Simulation summary

Zn3InMnO6 (Cm) / PBE+U / maximum local spin moment 3.790 μB
ilmenite-type NiTiO₃, (0001) biaxial strain, ε = -1.2% / DFT-PBE / maximum local spin moment 1.523 μB / strain energy per atom 3.761 meV per atom / average in-plane stress (tensile positive) -4.530 GPa [experiment: unstrained NiTiO3 (ilmenite, R-3): ordered moment 2.25 μB (for Ni)]
pyrophanite (MnTiO₃) / WC (remark: not the ground state) / maximum local spin moment 4.389 μB [experiment: ordered moment 4.55 μB (powder, for Mn, 4.2 K, neutron diffraction)]
NiClI (R3m) / B3LYP / maximum local spin moment 1.479 μB